| formula | symmetry | case | functional | remark | result | experiment |
|---|---|---|---|---|---|---|
| Ag3In2Sn3 | #166 | - | MACE-MPA-0 (machine-learned potential) | - | volume 23.8 Å³/atom | - |
| GeSnTe2 | #123 | - | LAK | - | volume 31.7 Å³/atom | - |
| Cu2HgPbSe2Te2 | #5 | under uniaxial strain of -3% in the [001] direction, other dimensions fixed | HSE06 hybrid DFT | - | calculated band gap 0.00 eV | - |
| W2Si3C5 | #44 | uniaxially strained by +3% along [010] | r2SCAN meta-GGA | doubtful: the cells may differ in a second way, such as a distortion that only some of them made, so their differences needn't come from the stated change | density of states within about 0.2 eV of the Fermi level 0.417 states/eV per atom; energy relative to the unstrained cell 11.20 meV/atom; uniaxial stress, positive in tension -1.068 GPa | - |
| GeSb2S4 | #166 | - | DFT-LDA | doubtful: it includes the strain energy of another functional's geometry | formation energy -0.18 eV/atom | - |
| Sc5Ag4Al | #123 | +1.5% biaxial strain parallel to (100), zero out-of-plane strain | r2SCAN+SOC | - | density of states within about 0.2 eV of the Fermi level 0.667 states/eV per atom | - |
| Nb6WPd | #139 | - | r2SCAN meta-GGA | - | density of states within about 0.2 eV of the Fermi level 0.726 states/eV per atom; shear modulus (Hill average) 66.26 GPa; Young's modulus (Hill average) 178.9 GPa; elastic constant C11 295.2 GPa; elastic constant C12 161.1 GPa; elastic constant C13 147.6 GPa | - |
| Ga3AlO6 | #36 | - | HSE06 hybrid DFT | - | calculated band gap 3.93 eV | Al0.5Ga1.5O3 (alloy, monoclinic beta, C2/m): band gap 5.15 eV (film, XPS energy loss onset) |
| AgAu2In | Cmc21 | - | SevenNet-0 (machine-learned potential) | doubtful: it relaxed to a cell whose proportions differ from the given one's by over 8% | lowest optical phonon at the zone centre (negative if imaginary) 17.01 cm⁻¹ | - |
| CuWO3F2 | #11 | - | DFT (PBEsol) | - | volume 12.7 Å³/atom | - |
| calcium metavanadate (CaV2O6) | #12 | +1.2% (001) biaxial strain | DD-r2SCANH | - | calculated band gap 5.47 eV | - |
| Cu2MoSe4 | Ama2 | - | HSE06 hybrid DFT | - | calculated band gap 0.00 eV | - |
| rubidium hexafluoroiridate(V) (RbIrF6) | #166 | - | LMBJ | - | net magnetic moment 0.25 μB/atom | - |
| Mo3RuIrPt | #38 | under 16 GPa pressure | r2SCAN meta-GGA | - | longest distance from Pt to its first shell of neighbours 2.789 Å; change in volume -4.614 % | - |
| ZrNbCoSi2 | I-4m2 | - | DFT-LDA | - | density of states within about 0.2 eV of the Fermi level 0.901 states/eV per atom; spin polarisation near the Fermi level -3.57 %; largest spin moment on one atom 0.861 μB | - |
| LuSc3In2F14 | #44 | - | HSE06 hybrid DFT | - | onset of strong absorption (10 per μm) 5.796 eV; reflectance at 589 nm 5.994 %; refractive index at 589 nm 1.648; extinction coefficient at 589 nm 0.000; refractive index at 193 nm 2.171; extinction coefficient at 193 nm 0.752 | - |